| Crystal | Space group | System | experimental value | Method | Volume per atom [Å³ per atom] |
|---|---|---|---|---|---|
| tetragonal tungsten disilicide | I4/mmm | (100) biaxial strain, ε = -1.5% | unstrained WSi2 (I4/mmm): volume = 13.48 Å³/atom (diffraction) | DFT-PBE | 13 |
| strontium zirconium niobium oxide (Sr₂ZrNbO₆) | P4/mmm | P4/mmm starting geometry | - | DFT-r2SCAN | 14 |
| strontium calcium cobalt arsenide (SrCaCo₄As₄) | C2/m | - | - | DFT-PBE | 18 |
| cobalt iridium silicide (CoIr₂Si₆) | Immm | - | - | DFT-PBE | 15 |